Simulation summary

Compound & Space group & Case & Functional & Remark & Result & lab value \\
\hline
AlAuPt$_{10}$P$_{2}$ & Pmmm & +0.75% equibiaxial strain in (001) & MACE-MPA-0 (machine-learned potential) & - & strain energy 1.081 meV atom⁻¹; mean in-plane normal stress in the tension-positive convention 1.457 GPa & - \\
Hg$_{4}$SeS$_{3}$ & P$\bar{4}$3m & - & PET-OMat-S (machine-learned potential) & - & V/N 28 Å³ per atom & - \\
ZnCdMg$_{2}$O$_{4}$ & Pm & [001]–[010] shear strain: +3.38% & AM05 & - & strain energy 1.387 meV atom⁻¹; τ$_{shear}$ 1.000 GPa & - \\
NbTa$_{3}$C$_{4}$ & Cmmm & - & MS2 & - & formation enthalpy -0.6 eV per atom & - \\
NiCdTe$_{2}$ & Cm & - & PBE & - & V/N 29 Å³ per atom & - \\
4H-SiC & P63mc & +1% uniaxial strain along [0001] & PBEsol & - & lattice parameter a 3.075 Å; unit-cell edge length c 10.18 Å; ρ$_{calc}$ 3.197 g/cm3; mean nearest-neighbour (NN) spacing 1.887 Å; smallest first-neighbour distance of silicon 1.886 Å; maximum first-shell Si–neighbour separation r$_{max}$ 1.908 Å & unstrained SiC (4H, P63mc): a = 3.079, c = 10.073 Å, density = 3.22 g/cm³ (298 K, from lattice parameters) \\
nitratine (NaNO3) & R-3c & -2.4% biaxial strain in the (0001) plane & PBEsol & without LO-TO splitting & top zone-centre optical mode 1415 cm-1 & NaNO3 (R-3c): highest zone-centre phonon = 1384 cm⁻¹ (powder, film, micro-Raman) \\
ZnMg$_{3}$O$_{4}$ & R$\bar{3}$m & - & revPBE+U & - & V/N 10 Å³ per atom & - \\
ZnInGaTe4 & C2 & - & WC & - & calculated energy band gap 0.9 eV & - \\
Al$_{3}$ScO$_{6}$ & Cm & - & MACE-MPA-0 (machine-learned potential) & - & V/N 10 Å³ per atom & - \\
SnSi3C2Ge2 & Cm & - & PW91 & doubtful: it includes the strain energy of another functional's geometry & formation enthalpy 0.3 eV per atom & - \\
MgO & Pm$\bar{3}$n & - & PBE+D4 & - & formation enthalpy -2.6 eV per atom & MgO (Fm-3m): formation enthalpy = -601.6 kJ/mol, or -3.118 eV/atom \\
SnS2 & I-42d & - & MACE-MPA-0 (machine-learned potential) & - & Hill-averaged shear modulus G$_{H}$ 7.59 GPa; Hill Young's modulus E$_{H}$ 18.38 GPa; elastic modulus C$_{11}$ 19.94 GPa; elastic modulus C$_{12}$ -0.90 GPa; elastic modulus C$_{13}$ 12.77 GPa; elastic modulus C$_{33}$ 25.76 GPa & - \\
FePS$_{3}$ & C2/m & +1.5% equibiaxial strain in (001) & rVV10 & - & total magnetic moment per atom 0.8 μB/atom & - \\
NbTaCN & P3m1 & - & PET-OMat-S (machine-learned potential) & - & formation enthalpy -0.8 eV per atom & - \\
quartz (SiO$_{2}$) & P3$_{2}$21 & -1.6% equibiaxial strain in (0001) & non-SCC DFTB (tight binding) & - & V/N 12 Å³ per atom & unstrained SiO2 (P3221): volume = 12.56 Å³/atom (298 K, diffraction) \\
Sr2Cu3InO7 & Pmmm & at 4 GPa & PBE & - & lattice parameter a 3.632 Å; unit-cell parameter b 3.862 Å; unit-cell edge length c 11.37 Å; ρ$_{calc}$ 6.169 g/cm3; mean nearest-neighbour (NN) spacing 2.037 Å; smallest first-neighbour distance of indium 2.311 Å & - \\
AlNi$_{6}$Cr & P4/mmm & - & PBE & - & ρ$_{calc}$ 7.989 g/cm3; mean nearest-neighbour (NN) spacing 2.489 Å; lattice parameter a 5.021 Å; unit-cell edge length c 3.554 Å; mean distance between the chromium site and the 12 closest atoms 2.499 Å & - \\
Co3Cu2 & Immm & +1.6% uniaxial strain along [100], other dimensions held & LDA & - & mean density of states in a window of roughly ±0.2 eV centred on E$_{F}$ 1.063 states/eV per atom; electron spin polarization in an energy window around E$_{F}$ -66.31 %; largest local magnetic moment (spin contribution) 1.470 μB; strain energy 2.778 meV atom⁻¹; tension-positive uniaxial stress 5.675 GPa & - \\
Mg$_{2}$CaSb$_{2}$ & P$\bar{3}$m1 & - & PBEsol & - & V/N 28 Å³ per atom & volume = 28.51 Å³/atom (diffraction) \\
In$_{2}$GaAlS$_{6}$ & P$\bar{6}$m2, #187 & at 1 GPa & PBE & - & lattice parameter a 3.989 Å; unit-cell edge length c 15.40 Å; ρ$_{calc}$ 4.057 g/cm3; mean nearest-neighbour (NN) spacing 2.452 Å; smallest first-neighbour distance of indium 2.672 Å; maximum first-shell In–neighbour separation r$_{max}$ 2.678 Å & - \\
Cs$_{2}$Se & P6$_{3}$/mmc & - & PET-OMAD-S (machine-learned potential) & - & V/N 39 Å³ per atom & - \\
GaAlSb2 & Cm & +3% uniaxial strain along [010] & PBE & - & strain energy 5.845 meV atom⁻¹; tension-positive uniaxial stress 2.129 GPa & - \\
orthorhombic Hf1 Nb1 O8 Ti2 & Cmmm & - & SevenNet-l3i5 (machine-learned potential) & without LO-TO splitting & top zone-centre optical mode 677 cm-1 & - \\
ScH$_{2}$F & P4/mmm & - & PW91 & - & V/N 15 Å³ per atom & - \\
ZrO$_{2}$ & P4$_{2}$/nmc & - & PBE & doubtful & mean nearest-neighbour (NN) spacing 2.072 Å; mean distance between the zirconium site and the 4 closest atoms 2.072 Å & - \\
Sn2GeTe3 & P-3m1 & +1% biaxial strain in the (0001) plane & MS2 & doubtful & strain energy 1.111 meV atom⁻¹ & - \\
Ni2InSn & Fm-3m & - & PBEsol & - & mean density of states in a window of roughly ±0.2 eV centred on E$_{F}$ 0.317 states/eV per atom; average v$_{F}$ 8.284 10⁵ m/s & - \\
CrAl5 & R-3c & - & PET-OMat-S (machine-learned potential) & - & elastic modulus C$_{44}$ 76.10 GPa & - \\
cubic Li$_{2}$S & - & +2% biaxial (001) strain at constant perpendicular cell length & PBEsol & without LO-TO splitting & top zone-centre optical mode 379 cm-1 & unstrained Li2S (Fm-3m): highest zone-centre phonon = 373 cm⁻¹ (powder, Raman spectroscopy) \\
elpasolite InNaCs$_{2}$Cl$_{6}$ & - & - & PET-OMat-S+D3(BJ) (machine-learned potential) & - & polycrystalline P-wave velocity 3.378 km s⁻¹; transverse sound velocity v$_{t}$ of the polycrystalline aggregate 1.946 km s⁻¹; Debye characteristic temperature from elastic data 208.0 K & - \\
Ge5SnN8 & Pm & - & PBE & - & V/N 13 Å³ per atom & - \\